full-Heusler MnNi2Ge, under 2.5 GPa pressure | DFT (PBE) | a-axis lattice constant: 5.778 Å | crystal density: 8.434 g/cm3 | average nearest-neighbor distance: 2.502 Å | minimum distance from Ge to its nearest neighbors: 2.502 Å | longest Ge bond length in the first coordination shell: 2.502 Å | ΔV/V0: -1.499 %; vs experimental value: MnNi2Ge (L2_1 Heusler, cubic, Fm-3m) at ambient pressure: a = 5.822 Å (300 K, x-ray diffraction)
Hf2 Mo1 N4 Zr1 in #156 | DFT (PBEsol) | a-axis lattice constant: 3.041 Å | length of lattice vector c: 11.36 Å | crystal density: 10.95 g/cm3 | average nearest-neighbor distance: 2.234 Å | minimum distance from Zr to its nearest neighbors: 2.307 Å | longest Zr bond length in the first coordination shell: 2.327 Å
Co1 Cu1 H4 O4 in #2, under uniaxial strain of -1.6% in the [100] direction | rVV10 | a-axis lattice constant: 3.249 Å | lattice constant b: 4.641 Å | length of lattice vector c: 5.532 Å | crystal density: 3.836 g/cm3 | average nearest-neighbor distance: 1.189 Å | minimum distance from Cu to its nearest neighbors: 1.995 Å
Hf1 O4 Si1 in #109, under 20 GPa pressure | r2SCAN meta-GGA | a-axis lattice constant: 6.199 Å | length of lattice vector c: 5.885 Å | crystal density: 7.946 g/cm3 | average nearest-neighbor distance: 1.771 Å | minimum distance from Si to its nearest neighbors: 1.697 Å | longest Si bond length in the first coordination shell: 1.894 Å; vs experimental value: Hf1 O4 Si1 (zircon type (hafnon), I41/amd) at ambient pressure: density = 6.97 g/cm³ (synthetic)
Mo1 N7 W6 in #8 | DFT (PBE) | a-axis lattice constant: 7.628 Å | lattice constant b: 2.867 Å | length of lattice vector c: 13.21 Å | crystal density: 14.91 g/cm3 | average nearest-neighbor distance: 2.179 Å | angle β between the conventional lattice vectors a and c: 90.56 °
TiNb2MoN4 in P-3m1, -1% biaxial strain in the (0001) plane | DFT (PBEsol) | a-axis lattice constant: 2.868 Å | length of lattice vector c: 11.25 Å | crystal density: 7.997 g/cm3 | average nearest-neighbor distance: 2.166 Å | minimum distance from Nb to its nearest neighbors: 2.184 Å | longest Nb bond length in the first coordination shell: 2.184 Å
ordered Mg3Sb1.5As0.5 in #166 | r2SCAN meta-GGA | a-axis lattice constant: 9.061 Å | length of lattice vector c: 11.57 Å | crystal density: 3.549 g/cm3 | average nearest-neighbor distance: 2.735 Å | minimum distance from As to its nearest neighbors: 2.693 Å | longest As bond length in the first coordination shell: 2.693 Å
Mo1 S2 Te2 Ti1 in #187, (0001) biaxial strain, ε = +1% | rev-vdW-DF2 | a-axis lattice constant: 3.341 Å | length of lattice vector c: 13.49 Å | crystal density: 5.898 g/cm3 | average nearest-neighbor distance: 2.610 Å | minimum distance from Te to its nearest neighbors: 2.768 Å | longest Te bond length in the first coordination shell: 2.768 Å
Bi2 Te3 in #166, (0001) biaxial strain, ε = -0.75% | PBE+D3(BJ) | a-axis lattice constant: 4.351 Å | length of lattice vector c: 30.37 Å | crystal density: 8.011 g/cm3 | average nearest-neighbor distance: 3.096 Å | minimum distance from Bi to its nearest neighbors: 3.062 Å | longest Bi bond length in the first coordination shell: 3.232 Å; vs experimental value: unstrained Bi2 Te3 (rhombohedral, R-3m): a = 4.38, c = 30.5 Å; unstrained Bi2 Te3 (tetradymite, R-3m): density = 7.73 g/cm³
Li1 Na1 O1 S1 in #156 | DFT (PBE) | a-axis lattice constant: 4.047 Å | length of lattice vector c: 9.636 Å | crystal density: 1.895 g/cm3 | average nearest-neighbor distance: 2.031 Å | minimum distance from Na to its nearest neighbors: 2.364 Å | longest Na bond length in the first coordination shell: 3.026 Å
Cl3 Ge1 I3 Tl2 in #160, (0001) biaxial strain, ε = +3% | rev-vdW-DF2 | a-axis lattice constant: 7.831 Å | length of lattice vector c: 17.24 Å | crystal density: 5.269 g/cm3 | average nearest-neighbor distance: 2.735 Å | minimum distance from Ge to its nearest neighbors: 2.334 Å | longest Ge bond length in the first coordination shell: 2.334 Å
Ta2O5 in Pmmn, +2% biaxial strain in the (100) plane | DFT (PBEsol) | a-axis lattice constant: 3.786 Å | lattice constant b: 13.28 Å | length of lattice vector c: 3.944 Å | crystal density: 7.404 g/cm3 | average nearest-neighbor distance: 1.903 Å | minimum distance from Ta to its nearest neighbors: 1.860 Å; vs experimental value: unstrained Ta2O5 (α, tetragonal): density = 8.53 g/cm³ (X-ray)
Pb2 Se3 Te3 Zr2 in #38 | rev-vdW-DF2 | a-axis lattice constant: 6.494 Å | lattice constant b: 7.492 Å | length of lattice vector c: 13.37 Å | crystal density: 6.210 g/cm3 | average nearest-neighbor distance: 2.797 Å
Ag5 Cu1 Sn2 in #25, (001) biaxial strain, ε = -1.5% | DFT (PBEsol) | a-axis lattice constant: 4.641 Å | lattice constant b: 5.735 Å | length of lattice vector c: 5.209 Å | crystal density: 10.06 g/cm3 | average nearest-neighbor distance: 2.836 Å | minimum distance from Ag to its nearest neighbors: 2.803 Å
ordered GaP0.5As0.5 in #6, (010) biaxial strain, ε = -1.2% | DFT-LDA | a-axis lattice constant: 6.656 Å | lattice constant b: 3.919 Å | length of lattice vector c: 9.416 Å | crystal density: 4.976 g/cm3 | average nearest-neighbor distance: 2.346 Å | minimum distance from P to its nearest neighbors: 2.319 Å
Co2 Fe5 Ni1 Pd2 in #38, under uniaxial strain of -1% in the [100] direction | DFT (PBEsol) | a-axis lattice constant: 2.660 Å | lattice constant b: 4.153 Å | length of lattice vector c: 21.51 Å | crystal density: 9.345 g/cm3 | average nearest-neighbor distance: 2.425 Å | minimum distance from Co to its nearest neighbors: 2.321 Å
Cu3 Ni1 Pt2 in #164, (0001) biaxial strain, ε = +1% | DFT (PBE) | a-axis lattice constant: 2.718 Å | length of lattice vector c: 12.62 Å | crystal density: 13.15 g/cm3 | average nearest-neighbor distance: 2.592 Å | minimum distance from Ni to its nearest neighbors: 2.642 Å | longest Ni bond length in the first coordination shell: 2.718 Å
HfPd2Te4Se2 in P3m1, -1.6% biaxial strain in the (0001) plane | PBE+D3(BJ) | a-axis lattice constant: 3.832 Å | length of lattice vector c: 16.63 Å | crystal density: 8.322 g/cm3 | average nearest-neighbor distance: 2.678 Å | minimum distance from Hf to its nearest neighbors: 2.861 Å | longest Hf bond length in the first coordination shell: 2.863 Å
Ge3 O9 Sb2, two-dimensional crystal, uniaxial strain of +0.5% in the sheet plane, transverse to the shortest primitive vector | r2SCAN meta-GGA | a-axis lattice constant: 7.277 Å | lattice constant b: 7.256 Å | average nearest-neighbor distance: 1.775 Å | thickness between the outermost atoms: 4.803 Å | minimum distance from O to its nearest neighbors: 1.744 Å | longest O bond length in the first coordination shell: 1.946 Å
C2 Si1 W1 in #186, (11-20) biaxial strain, ε = -1% | DFT (PBEsol) | a-axis lattice constant: 3.065 Å | length of lattice vector c: 11.11 Å | crystal density: 8.592 g/cm3 | average nearest-neighbor distance: 1.918 Å | minimum distance from Si to its nearest neighbors: 1.859 Å | longest Si bond length in the first coordination shell: 1.929 Å
phenacite-type Ge3N4, under uniaxial strain of -0.8% in the [0001] direction | DFT (PBE) | a-axis lattice constant: 8.142 Å | length of lattice vector c: 3.089 Å | crystal density: 5.129 g/cm3 | average nearest-neighbor distance: 1.850 Å | minimum distance from N to its nearest neighbors: 1.850 Å | longest N bond length in the first coordination shell: 1.864 Å; vs experimental value: unstrained Ge3N4 (P63/m): a = 8.032 Å (powder diffraction); unstrained Ge3N4 (phase not stated): density = 5.25 g/cm³ (300 K)
Ca1 Ge1 Mg1 in #216, (111) biaxial strain, ε = -3% | DFT (PBEsol) | a-axis lattice constant: 6.635 Å | crystal density: 3.123 g/cm3 | average nearest-neighbor distance: 2.835 Å | minimum distance from Mg to its nearest neighbors: 2.822 Å | longest Mg bond length in the first coordination shell: 3.021 Å | perpendicular strain ε⊥ along the (111) normal: 2.426 %
Al1 O4 Ta1 in #36 | r2SCAN meta-GGA | a-axis lattice constant: 3.600 Å | lattice constant b: 16.00 Å | length of lattice vector c: 4.941 Å | crystal density: 6.345 g/cm3 | average nearest-neighbor distance: 1.833 Å | minimum distance from Al to its nearest neighbors: 1.790 Å; vs experimental value: Al1 O4 Ta1 (alumotantite, Pbcn): density = 7.47 g/cm³
Co1 Dy2 Ga8 in #123 | DFT (PBE) | a-axis lattice constant: 4.239 Å | length of lattice vector c: 11.13 Å; vs experimental value: a = 4.222, c = 10.99 Å (Ho2CoGa8 type)